Computed values

When AgNiO2 (2H delafossite, charge-ordered tripled cell, P6322) is measured, the ordered moment is 1.552 μB (for Ni, 4 K, neutron powder diffraction). With HSE06, we obtain for 2H-AgNiO2 (P63/mmc) a magnitude of the largest Ni magnetic moment within atomic spheres of 1.24 μ_B and a magnitude of the largest O magnetic moment within atomic spheres of 0.12 μ_B.